Simulation summary

When Sr2ZnO2I2 (C2/m) is calculated with GGA-PBEsol, the Voigt–Reuss–Hill shear modulus is 17.19 GPa, the polycrystalline Young's modulus (Hill) is 44.57 GPa, the Poisson's ratio νH in the Hill approximation is 0.296, the speed of sound (longitudinal, polycrystalline) is 3.381 km/s and the transverse wave speed cT in a polycrystalline solid is 1.819 km/s.

When BiSF (#62) is calculated with HSE06+D3(BJ), the calculated band gap is 2.71 eV.

When Ta2Nb2Ru (I4/mmm) is calculated with MACE-MPA-0 (machine-learned potential), the bulk modulus B is 248 GPa.

When Cs3TaS2Se2 (#42) is calculated with MN12-SX, the calculated band gap is 3.09 eV.

When Mn3Ge (#139) (-1% biaxial strain in the (100) plane) is calculated with GGA-PBEsol (remark: not the ground state), the cell volume per atom is 11.4 Å3/atom.

We ran HISS on GeSi3 (Pmm2) and found that its calculated band gap is 0.99 eV.

When RhAl (#123) is calculated with r²SCAN, the bulk modulus B is 216 GPa.

When InGa3P3Bi (#160) is calculated with GGA-PBEsol, the cell volume per atom is 24.1 Å3/atom.

When SrPdH6 (R-3m) (-2.25% uniaxial strain along [0001]) is calculated with WC, the cell volume per atom is 9.6 Å3/atom.

We ran GGA-PBEsol on TaPtAl (#216) and found that its formation enthalpy is -0.66 eV per atom.

When MgPb2Sn2Te5 (#44) is calculated with GGA-PBEsol, the frequency of the lowest Γ-point optical mode (negative values denote imaginary frequencies) is 32.19 cm-1.

When SrPbNb2O8 (#12) is calculated with r²SCAN (remark: doubtful), the direction-averaged hole mass mh (harmonic mean) is 1.860 m₀.

We ran HISS on ilmenite-type ZnSnO3 (#148) (+1.2% uniaxial strain along [0001]) and found that its calculated band gap is 4.68 eV. Measurements on unstrained ZnSnO3 (R-3) find an optical gap of 3.7 eV (at an unstated temperature, by optical absorption).

When GaBiO4 (Cmmm) (+6.75% shear strain between [100] and [001]) is calculated with HISS, the calculated band gap is 2.41 eV.

When TaWGeSi3 (P4mm) is calculated with r²SCAN, the cell volume per atom is 14.3 Å3/atom.

When Gd3Rb2TlS6 (#12) is calculated with r²SCAN, the net magnetic moment μ is 1.75 μ_B/atom.